DFT results

| crystal | space group | theory | calculated band gap E_g [eV] | expt. |
|---|---|---|---|---|
| sodium antimony disulfide | No. 166 | hybrid DFT (HSE06) | 1.54 | NaSbS2 (monoclinic, C2/c): band gap = 1.73 eV (powder, 300 K, UV-Vis diffuse reflectance) |
| Al8C5S2 | No. 166 | HSE06+D3 | 2.15 | - |
| ZnHf2Zr3Ta2O16 | P1 | hybrid DFT (HSE06) | 5.00 | - |
| Cr2O4F | C2/c | hybrid DFT (HSE06) | 2.88 | - |
| InGa2N3 | No. 36 | hybrid DFT (HSE06) | 2.19 | - |
| Ag2InAlO4 | No. 164 | hybrid DFT (HSE06) | 2.05 | - |
| Hf3H8 | No. 166 | DFT (r2SCAN) | 0.00 | - |
| MgAl4Ti5N10 | No. 156 | DFT (r2SCAN) | 0.00 | - |
| Ge31Si | No. 115 | hybrid DFT (HSE06) | 0.77 | - |
| Ga2SiTe | No. 122 | HSE06+D3 | 1.38 | - |
| columbite-type MgV2O6 | Pbcn | hybrid DFT (HSE06) | 3.72 | - |
| LaGeSbO6 | No. 149 | DD-r2SCANH with spin-orbit coupling | 6.87 | - |
| BaSO4 | Pnma | DFT (r2SCAN) | 7.02 | - |
| GaAl4As5 | No. 160 | hybrid DFT (HSE06) | 1.92 | - |
| TlTa3O8F2 | Cmmm | hybrid DFT (HSE06) | 1.69 | - |
| Rb4Si5O12 | No. 86 | DFT (r2SCAN) | 5.21 | - |